Calculated properties

formula, symmetry, case, experiment, theory, remark, result
cubic GaCoFe₂, No. 225, -, volume = 11.99 Å³/atom (diffraction), MACE-MPA-0 (machine-learned potential), -, volume per atom 12 Å³ per atom
trigonal YGe₂SbTe₅, No. 156, P = 1 GPa, -, HSE06@PBE, -, calculated Eg^dir 0.714 eV
trigonal AlGa₂PAs₂, No. 156, "(112̄0) plane strained biaxially by +1.5%, remaining dimensions unchanged", -, DFT-r2SCAN, doubtful, static dielectric constant ε0 12
triclinic ZnCd₂MgSe₄, No. 1, -, -, DFT-PBEsol, -, hole effective mass mh* harmonically averaged over directions 0.247 m_e; energy relative to the ordered Amm2 structure 2.280 meV atom⁻¹
tetragonal CuAgCeGe₂, No. 119, "(001) biaxial strain, ε = -0.5%", -, DFT-PBE, -, lattice parameter a 4.224 Å; lattice parameter c 10.75 Å; theoretical density 7.908 g/cm^3; mean nearest-neighbor separation 2.661 Å; minimum distance from Ge to its nearest neighbors 2.474 Å; longest center-to-vertex distance in the Ge coordination polyhedron 2.562 Å
cubic PbHfO3, Pm-3m, -, -, rVV10, -, isotropic shear modulus μ (Hill approximation) 88.11 GPa; isotropic Young's modulus in the Voigt–Reuss–Hill (VRH) scheme 225.1 GPa; elastic constant C11 325.8 GPa; elastic constant C12 89.68 GPa; elastic constant C44 72.33 GPa
hexagonal ZnS, No. 186, P = 12 GPa, "ZnS (4-layer polytype, P63mc) at ambient pressure: volume = 19.81 Å³/atom (diffraction)", PET-OMat-S (machine-learned potential), -, volume per atom 18 Å³ per atom
monoclinic B₆AlSb₇, No. 8, +1.2% [100] uniaxial strain, -, DFT-PBE, doubtful: the gap is so narrow that the bands may be inverted, electron band mass 0.31 m_e
rhombohedral MgGeTi₂O₆, No. 146, -, -, DFT-PBEsol, doubtful: it includes the strain energy of another functional's geometry, E_form -2.6 eV atom⁻¹
PbZnSTe, Pmmn, -, -, DFT-PBE, -, "theoretical density 6.796 g/cm^3; mean nearest-neighbor separation 2.701 Å; lattice parameter a 4.083 Å; b-axis length 5.870 Å; lattice parameter c 8.813 Å; ⟨dNN⟩ (Zn site, 6-fold coordination) 2.880 Å"
VS₂, -, two-dimensional crystal, -, DFT-PBEsol, -, work function φ 6.0 eV
orthorhombic InSc₂N₃, No. 71, -3.6% [100] uniaxial strain, -, AM05, -, calculated Eg 0.9 eV
trigonal ordered CGe₂.₅Si₂.₅, No. 156, -, -, DFT-r2SCAN, -, volume per atom 18 Å³ per atom
trigonal TiZr₃Hf₂N₆, No. 156, "(0001) plane strained biaxially by -3.6%, remaining dimensions unchanged", -, DFT-PBEsol, -, mean nearest-neighbor separation 2.170 Å; minimum distance from Hf to its nearest neighbors 2.171 Å; longest center-to-vertex distance in the Hf coordination polyhedron 2.179 Å
MgCd3, P-6m2, -, MgCd3 (P63/mmc): volume = 21.22 Å³/atom (diffraction), DFT-PBE, -, volume per atom 22 Å³ per atom
orthorhombic Ti₂La₂O₇, No. 36, "(010) plane strained biaxially by -1.5%, remaining dimensions unchanged", -, DFT-PBEsol, -, energy difference ΔE with respect to the unstrained lattice 7.837 meV atom⁻¹; mean in-plane stress σ∥ (positive = tensile) -7.038 GPa
HfZr2GeO8, Imm2, -, -, MACE-MPA-0+D3(BJ) (machine-learned potential), -, volume per atom 12 Å³ per atom
orthorhombic In₂SbCl, No. 31, +2% [010] uniaxial strain, -, PET-OMat-S (machine-learned potential), without LO-TO splitting, ω_max(Γ) 196 cm⁻¹
Hf3TiB4, Cmmm, at 6 GPa, -, DFT-PBEsol, -, electronic density of states near the Fermi level (within about 0.2 eV) 0.511 states/eV per atom
TiCoNi2Al2, Amm2, +0.8% uniaxial strain along [010], -, DFT-r2SCAN, -, electronic density of states near the Fermi level (within about 0.2 eV) 0.620 states/eV per atom; energy difference ΔE with respect to the unstrained lattice 0.529 meV atom⁻¹; uniaxial stress σ (positive in tension) 1.683 GPa
C15 ZrFe2, Fd-3m, -, "density = 7.69 g/cm³, a = 7.075 Å (polycrystal, powder XRD)", DFT-PBEsol, -, "theoretical density 8.101 g/cm^3; mean nearest-neighbor separation 2.591 Å; lattice parameter a 6.929 Å; ⟨dNN⟩ (Fe site, 6-fold coordination) 2.450 Å"
Nb4VSe8, P63/mmc, at 4 GPa, -, DFT-r2SCAN, -, change in cell volume -4.756 %
monoclinic AlGa₄InSb₆, No. 8, "(001) plane strained biaxially by +3%, remaining dimensions unchanged", -, DFT-r2SCAN, -, mean nearest-neighbor separation 2.716 Å; minimum distance from Sb to its nearest neighbors 2.686 Å; longest center-to-vertex distance in the Sb coordination polyhedron 2.879 Å
orthorhombic ZrCuTlS₃, No. 63, -, -, PET-OMat-S (machine-learned potential), -, E_form -1.0 eV atom⁻¹
monoclinic ordered Sn₀.₂₅Ge₀.₇₅Te, No. 8, "(001) biaxial strain, ε = +1.2%", -, DFT-PBEsol, doubtful: the gap is so narrow that the bands may be inverted, hole effective mass mh* harmonically averaged over directions 0.070 m_e
rhombohedral NbSbCl, No. 160, -, -, DFT (LDA), doubtful, electronic density of states near the Fermi level (within about 0.2 eV) 0.495 states/eV per atom
CoIr3Sn4, R3, -, -, PET-OMat-S (machine-learned potential), -, volume per atom 17 Å³ per atom
orthorhombic BiAg₂Ni₆Sb, No. 25, -, -, MACE-MPA-0 (machine-learned potential), -, E_form 0.2 eV atom⁻¹
Sr2HfPbO6, C2/m, -, -, DFT-PBE, -, volume per atom 15 Å³ per atom
cubic ordered InAs₀.₇₅P₀.₂₅, No. 215, -, -, GFN1-xTB (tight binding), -, bulk elastic modulus 56 GPa
cubic TiCs₂Cl₆, No. 225, P = 4.5 GPa, TiCs2Cl6 (Fm-3m) at ambient pressure: volume = 29.64 Å³/atom (diffraction), DFT-PBEsol, -, volume per atom 24 Å³ per atom
Mo4Se5Te3, Pm, -1.5% biaxial strain in the (001) plane, -, PBE+D3(BJ), -, energy difference ΔE with respect to the unstrained lattice 5.892 meV atom⁻¹; mean in-plane stress σ∥ (positive = tensile) -2.997 GPa